{"compound": "KMgZnBO3Br2", "space_group": "R3", "method": "r2SCAN", "formation energy [eV per atom]": -2.24}
{"compound": "Ga2AlP2As", "space_group": "P3m1", "system": "(0001) biaxial strain, ε = +1.2%", "method": "PBEsol+D3(BJ)", "volume [Å³ per atom]": 21.2}
{"compound": "Sn4PbGeSi2", "space_group": "Cm", "method": "LDA", "density of states within about 0.4 eV of the Fermi level [states/eV per atom]": 0.114, "highest zone-centre vibration of the computed cell [cm⁻¹]": 376.8, "energy of mixing from Sn2GeSi and Sn2PbSi in the C2/m structure [meV/atom]": 5.345}
{"compound": "epsilon-Cu3Sn", "space_group": "Pmmn", "system": "(001) biaxial strain, ε = +0.8%", "measured": "unstrained Cu3Sn (Pmmn): volume = 14.05 Å³/atom (diffraction)", "method": "PBEsol", "volume [Å³ per atom]": 13.9}
{"compound": "layered lithium niobite", "system": "(11-20) biaxial strain, ε = +2.4%", "method": "LDA", "calculated smallest direct gap [eV]": 1.427}
{"compound": "HfZrO4", "space_group": "Pc", "method": "PBEsol", "lowest optical phonon at the zone centre (negative if imaginary) [cm⁻¹]": 125.8, "mean electronic relative permittivity": 5.330, "long-wavelength refractive index (mean over directions)": 2.309}
{"compound": "Hf2Ge2SeS", "space_group": "P4mm", "method": "PBEsol", "shear modulus (Hill average) [GPa]": 83.00, "Young's modulus (Hill average) [GPa]": 205.4, "elastic constant C11 [GPa]": 225.4, "elastic constant C12 [GPa]": 86.81, "elastic constant C13 [GPa]": 79.84, "elastic constant C33 [GPa]": 230.5}
{"compound": "PdAl", "space_group": "Pmmn", "system": "lattice parameters set to NiAl values", "method": "r2SCAN", "density of states within about 0.2 eV of the Fermi level [states/eV per atom]": 0.341, "mean Fermi velocity [10⁵ m/s]": 8.169}
{"compound": "MgCu4P2", "space_group": "P42/mnm", "system": "-1.6% biaxial strain in the (001) plane", "method": "SevenNet-0 (machine-learned potential)", "energy relative to the unstrained cell [meV/atom]": 2.788, "mean in-plane stress, positive in tension [GPa]": -2.118}
{"compound": "Ru2Al3", "space_group": "I4/mmm", "system": "(110) biaxial strain, ε = -3%", "method": "r2SCAN", "strain normal to the (110) plane [%]": 1.773}
{"compound": "ordered AlAs0.5P0.5", "space_group": "P-4m2", "method": "r2SCAN", "volume [Å³ per atom]": 21.7}
{"compound": "MgPbTi2O6", "space_group": "Pmm2", "method": "PET-OMat-S (machine-learned potential)", "lowest optical phonon at the zone centre (negative if imaginary) [cm⁻¹]": 67.48}